{"compound": "hexagonal InGaO3", "space_group": "P63/mmc", "method": "HSEsol", "calculated band gap [eV]": 3.14, "measured": "InGaO3 (β-Ga2O3 type, C2/m): band gap = 3.3 eV (approximate)"}
{"compound": "Au3 In5 Sb1 Sn3", "space_group": "Amm2, orthorhombic", "method": "PET-OMat-S (machine-learned potential)", "formation energy [eV per atom]": -0.11}
{"compound": "LuTaO4 (lutetium tantalate)", "space_group": "P-4m2, tetragonal", "method": "r2SCAN", "remark": "doubtful", "hole mass (harmonic mean over directions) [m_e]": 1.262}
{"compound": "Ge3SiO8", "space_group": "P2/m", "method": "optB86b-vdW", "mean electron effective mass [electron masses]": 0.31}
{"compound": "Co2 Ni1 Ru1 Si8", "space_group": "Cm, monoclinic", "method": "PET-OMat-S (machine-learned potential)", "lowest optical phonon at the zone centre (negative if imaginary) [cm⁻¹]": 79.69}
{"compound": "K2 O6 Sb1 Ta1", "space_group": "P4/mmm, tetragonal", "system": "+2% uniaxial strain along [110]", "method": "r2SCAN", "mean electron effective mass [electron masses]": 0.25}
{"compound": "WO2 (tungsten dioxide)", "space_group": "R3m, rhombohedral", "method": "rev-vdW-DF2", "volume [Å³ per atom]": 11.6, "measured": "WO2 (P21/c): volume = 11.09 Å³/atom (diffraction)"}
{"compound": "KI (potassium iodide)", "space_group": "Fm-3m, cubic", "system": "-1.5% uniaxial strain along [110], other dimensions held", "method": "HSE06@PBE", "calculated smallest direct gap [eV]": 4.924, "measured": "unstrained KI (B1 (NaCl-type), Fm-3m): band gap = 6.2 eV"}
{"compound": "Co3 Fe2 Ni3", "space_group": "P4mm, tetragonal", "method": "MEAM (force field)", "volume [Å³ per atom]": 11.2}
{"compound": "layered LiTiO2", "system": "+1.6% uniaxial strain along [1-100], other dimensions held", "method": "PBEsol", "mean distance to the nearest neighbour [Å]": 2.060, "shortest distance from O to its first shell of neighbours [Å]": 2.045, "longest distance from O to its first shell of neighbours [Å]": 2.133}
{"compound": "Au1 K1 O6 Se1", "space_group": "P312, trigonal", "system": "at 12 GPa", "method": "PBE", "remark": "doubtful", "calculated smallest direct gap [eV]": 1.458}
{"compound": "Sn1 Te4 Ti1", "space_group": "P2/m, monoclinic", "method": "PBE+D3(BJ)", "lattice constant a [Å]": 6.174, "lattice constant b [Å]": 3.828, "lattice constant c [Å]": 7.277, "density [g/cm³]": 6.545, "mean distance to the nearest neighbour [Å]": 2.793, "β of the conventional cell [°]": 93.01}
{"compound": "Hf3 N6 Nb2 Si1", "space_group": "P-3m1, trigonal", "system": "+1% uniaxial strain along [11-20]", "method": "PBEsol", "lattice constant c [Å]": 15.46, "density [g/cm³]": 10.91, "mean distance to the nearest neighbour [Å]": 2.134, "shortest distance from Si to its first shell of neighbours [Å]": 2.021, "longest distance from Si to its first shell of neighbours [Å]": 2.048, "mean transverse strain [%]": -0.291}
{"compound": "Co3 Ge2 Si1 Ti3", "space_group": "P-6, hexagonal", "method": "PBEsol", "lattice constant a [Å]": 6.040, "lattice constant c [Å]": 3.729, "density [g/cm³]": 6.959, "mean distance to the nearest neighbour [Å]": 2.400, "shortest distance from Si to its first shell of neighbours [Å]": 2.293, "longest distance from Si to its first shell of neighbours [Å]": 2.561}
{"compound": "wurtzite CuI", "space_group": "P63mc", "method": "PBE", "bulk modulus [GPa]": 39, "measured": "CuI (F-43m): bulk modulus = 36.6 GPa (powder, high-pressure neutron diffraction)"}
{"compound": "NiBr2 (nickel bromide)", "space_group": "R-3m, rhombohedral", "method": "WC", "net magnetic moment [μB per atom]": 0.67}